DFT results

wurtzite indium antimonide, -1% isotropic strain within the (0001) plane
functional: LDA
volume: 33 Å3/atom
measured: unstrained InSb (F-43m): volume 34.12 Å³/atom (diffraction)

HfTa3NbC5 [Imm2], +1.5% isotropic strain within the (001) plane
functional: PBE
distance from niobium to the furthest atom in its first coordination sphere: 2.289 angstrom
out-of-plane strain ε⊥ for the (001) orientation: -0.815 %

SbVC2, 2D slab
functional: WC
calculated electronic band gap: 0.6 eV

ordered NiSi0.25Ge0.75 [Pm], +2% isotropic strain within the (001) plane
functional: PET-MAD-S 1.6 (machine-learned potential)
strain energy: 6.139 meV/atom
mean in-plane stress (negative in compression): 3.652 GPa

ordered InSe0.5S0.5 [R3m]
functional: HSE06@PBE
calculated electronic band gap: 1.1 eV

SnS2, sheet, +1.6% uniaxial strain along a shortest lattice vector, other dimensions held
functional: PBE
EA: 5.4 eV

LiCaCrF6 [P-31c], spins ferromagnetic
functional: PBEsol
volume: 12 Å3/atom

BeS3 [P-421m]
functional: PBEsol
remark: without LO-TO splitting
top zone-centre optical mode: 470 cm⁻¹

ScSb [P63/mmc]
functional: r2SCAN
remark: doubtful
DOS near EF (about ±0.2 eV): 0.072 states/eV per atom

rock-salt sodium iodide
functional: PBEsol
calculated electronic band gap: 3.5 eV
measured: band gap 5.9 eV (rock salt, mostly low-temperature values)

indium(I) bromide (InBr) [Cmcm], same cell size and shape as InI
functional: HSE06@PBE
calculated lowest direct bandgap: 2.447 eV
measured: unstrained InBr (Cmcm): smallest direct gap 2.33 eV (2 K, polarised reflection)

SrCo2P2 [I4/mmm]
functional: vdW-DF-C09
magnetization M: 0.1 Bohr magnetons per atom

Hf4SiC [Imma]
functional: PET-OMAD-S (machine-learned potential)
remark: without LO-TO splitting
top zone-centre optical mode: 563 cm⁻¹

MgLiSn [F-43m]
functional: PBE
lowest optical phonon frequency at Γ (imaginary shown as negative): 147.3 cm⁻¹

germanium telluride (GeTe) [P63/mmc]
functional: PBEsol
volume: 26 Å3/atom
measured: GeTe (Fm-3m): volume 27.16 Å³/atom (diffraction)

V2GeO4F2 [Pnma], -2% isotropic strain within the (100) plane
functional: PBEsol
maximum site-projected spin moment: 1.451 μB
strain energy: 4.411 meV/atom
mean in-plane stress (negative in compression): -3.315 GPa

CdMnTe2 [Cm], +1.2% uniaxial strain along [010]
functional: MACE-MPA-0 (machine-learned potential)
strain energy: 0.619 meV/atom
axial stress under uniaxial loading (tensile positive): 0.467 GPa

γ-stannous fluoride, +3% strain applied along the [001] axis
functional: PBEsol
effective mass of electrons: 0.66 mₑ

In3Li5O4 [C2/m]
functional: MACE-MPA-0 (machine-learned potential)
remark: doubtful: it relaxed to a cell whose proportions differ from the given one's by over 8%; without LO-TO splitting
top zone-centre optical mode: 945 cm⁻¹

Mg2SnO4 [P-3m1]
functional: MACE-MPA-0 (machine-learned potential)
volume: 13 Å3/atom

Nb3VO8 [C2/m]
functional: PBEsol
DOS near EF (about ±0.4 eV): 0.475 states/eV per atom
degree of spin polarisation around EF: 26.86 %
maximum site-projected spin moment: 1.792 μB

Ti5W3 [Im-3m]
functional: PET-OMat-S (machine-learned potential)
Hill-averaged shear modulus GH: 28.25 GPa
Young's modulus (Voigt–Reuss–Hill average): 79.92 GPa
second-order elastic constant C11: 182.9 GPa
second-order elastic constant C12: 141.9 GPa
second-order elastic constant C44: 35.06 GPa

BaCaZrTiO6 [F-43m]
functional: MACE-MPA-0 (machine-learned potential)
volume: 14 Å3/atom

RuCoIrSi6 [P3m1]
functional: optB86b-vdW
calculated electronic band gap: 0.0 eV

antimony (Sb) [P4/mmm]
functional: PBE
DOS near EF (about ±0.4 eV): 0.510 states/eV per atom

SnGeBi4Te8, 2D slab, uniaxially strained by +2% along a shortest lattice vector, transverse dimensions unchanged
functional: PBE
EA: 3.7 eV

HgPbSe2 [P3m1]
functional: PBEsol
crystal density: 7.048 g/cm^3
nearest-neighbor distance averaged over all atoms: 2.722 angstrom
cell length a: 4.347 angstrom
unit-cell parameter c: 8.146 angstrom
average Pb-site bond length (4 nearest neighbors): 2.949 angstrom

Sr2PbTiO6 [I4/m]
functional: mBJ
remark: doubtful
direction-averaged hole mass mh (harmonic mean): 1.226 mₑ

In2GaAlO6 [R3], +2% strain applied along the [0001] axis
functional: HSE06@PBE
calculated lowest direct bandgap: 3.776 eV

Cd4SSe2Te [P3m1], +0.75% isotropic strain within the (0001) plane
functional: r2SCAN
strain energy: 0.654 meV/atom
mean in-plane stress (negative in compression): 0.599 GPa

Pb2OF2 [Cmmm]
functional: PBE
calculated lowest direct bandgap: 1.610 eV

Fe3Co3Ga2C [P4mm], external pressure of 4.5 GPa
functional: rSCAN
magnetization M: 1.1 Bohr magnetons per atom